DFT results

Cr4 N1 (P-43m) by DFT-PBEsol => average volume per atom 11.0 Å³ per atom
Al1 In1 O3 (I4/mcm) by DFT-PBE => average volume per atom 10.3 Å³ per atom
Ba1 O6 Sr1 Ti2 (I4mm) by DFT-PBEsol => average volume per atom 12.5 Å³ per atom
rock salt LaSb (Fm-3m), pressurized to 1 GPa by PET-OMAD-S (machine-learned potential) => average volume per atom 33.6 Å³ per atom [measured: LaSb (Fm-3m) at ambient pressure: volume = 34.35 Å³/atom (diffraction)]